Calculated properties

compound	symmetry	experimental value	theory	result
monoclinic tungstia	P2$_1$/c	a = 7.297, b = 7.528, c = 7.68 Å (monoclinic, powder, P21/n setting, XRD Rietveld refinement, on the paper's own axes)	r2SCAN0	a-axis lattice constant 7.301 angstrom; cell parameter along the b axis 7.551 angstrom; c-axis length 10.602 angstrom; β 133.15 °
cubic perovskite barium iridium trioxide	-	-	rVV10	spin moment at the Ir site 0.00 Bohr magnetons
α-manganous sulfate	-	volume 12.09 Å³/atom (diffraction)	PBE	V/N 12.6 Å^3/atom
trirutile nickel tantalate	-	ordered moment 1.6 μB (for Ni, 1.5 K, neutron powder diffraction)	BLYP	spin moment at the Ni site 1.55 Bohr magnetons